First-principles data

Q: What does vdW-DF-cx give for Ta4NiPt (space group I422)?
A: The volume is 16.4 Å³/atom.

Q: What does r2SCAN+D3(BJ) give for AlGa2S3 (space group Cm)?
A: The volume is 21.8 Å³/atom.

Q: What does MACE-MPA-0+D3(BJ) (machine-learned potential) give for ZrPbO4 (space group I41md)?
A: The volume is 13.8 Å³/atom.

Task: estimate the rev-vdW-DF2 result for Mg2AlGaS5 (space group C2/m).
Answer: volume 20.0 Å³/atom

Q: What does DFT-r2SCAN give for Au2Pd3Sn2 (space group C2/m)?
A: The volume is 17.5 Å³/atom.

Q: What does SevenNet-l3i5+D3(BJ) (machine-learned potential) give for RbPS3 (space group Immm)?
A: The volume is 26.6 Å³/atom.

Q: What does vdW-DF3-opt2 give for Sc4Sb3S (space group Cmmm)?
A: The volume is 23.0 Å³/atom.

Q: What does DFT-PBEsol give for RhNi3Pt (space group Cm)?
A: The volume is 12.1 Å³/atom.

Task: estimate the DFT-r2SCAN result for SrAg2GeS4 (space group I222).
Answer: volume 22.6 Å³/atom

Q: What does DFT-PBEsol give for ScVAu4 (space group P4/mmm)?
A: The volume is 16.8 Å³/atom.

Task: estimate the r2SCAN+D3(BJ) result for InAl5Te3Se3 (space group Cm).
Answer: volume 29.2 Å³/atom

Q: What does DFT-r2SCAN give for molybdenum diphosphide (MoP2) (space group P21)?
A: The volume is 14.8 Å³/atom.

Task: estimate the HSE03 result for Zr5NbC5 (space group C2/m).
Answer: volume 13.6 Å³/atom

Q: What does PET-OMAD-S (machine-learned potential) give for Zr4Au2ZnHg (space group Cmmm)?
A: The volume is 19.0 Å³/atom.

Task: estimate the MACE-MPA-0 (machine-learned potential) result for BaPdSi (space group P213).
Answer: volume 25.7 Å³/atom

Q: What does DFT-r2SCAN give for CeSi2 (space group I41/amd)?
A: The volume is 19.8 Å³/atom.

Q: What does DFT-PBEsol give for AgAlSe2 (space group R-3m)?
A: The volume is 22.8 Å³/atom.
Experiment gives AgAlSe2 (I-42d) a volume of 23.83 Å³/atom (diffraction).

Task: estimate the rev-vdW-DF2 result for In2Se3S2 (space group Cm).
Answer: volume 25.9 Å³/atom

Task: estimate the rev-vdW-DF2 result for As4O2SeS3 (space group Cm).
Answer: volume 19.5 Å³/atom

Task: estimate the MACE-MPA-0 (machine-learned potential) result for Cs2Rb2Na4SeS3 (space group I4mm).
Answer: volume 30.8 Å³/atom

Task: estimate the DFT-r2SCAN result for NbPd6Zn (space group P4/mmm).
Answer: volume 14.9 Å³/atom

Q: What does mBEEF give for BaN3Cl (space group P21/m)?
A: The volume is 20.2 Å³/atom.

Q: What does DFT-PBEsol give for L21 ScPd2Al?
A: The volume is 15.7 Å³/atom.

Task: estimate the MACE-MPA-0 (machine-learned potential) result for YMo2W2Cu3O12 (space group C2/m).
Answer: volume 11.6 Å³/atom

Q: What does MACE-MPA-0 (machine-learned potential) give for Sr2Pt2SiGe5 (space group Amm2)?
A: The volume is 20.7 Å³/atom.

Q: What does DFT (LDA) give for TlI-type thallium bromide?
A: The volume is 30.5 Å³/atom.
As measured, TlBr (Pm-3m) has a volume of 31.52 Å³/atom (diffraction).

Q: What does r2SCAN+D3(BJ) give for ZrBrCl (space group R3m)?
A: The volume is 23.1 Å³/atom.

Q: What does DFT-r2SCAN give for CdSn4Se5 (space group I4/m)?
A: The volume is 26.6 Å³/atom.

Task: estimate the PET-OMat-S (machine-learned potential) result for V2CrMn (space group Fm-3m).
Answer: volume 12.1 Å³/atom

Q: What does MACE-MPA-0 (machine-learned potential) give for YbNi2As2 (space group Fmmm)?
A: The volume is 16.2 Å³/atom.

Q: What does PET-OMAD-S+D3(BJ) (machine-learned potential) give for Sr3In3Sn2GeH3 (space group R3)?
A: The volume is 21.6 Å³/atom.

Q: What does DFT-PBEsol give for NaHCl2 (space group Pnnm)?
A: The volume is 20.8 Å³/atom.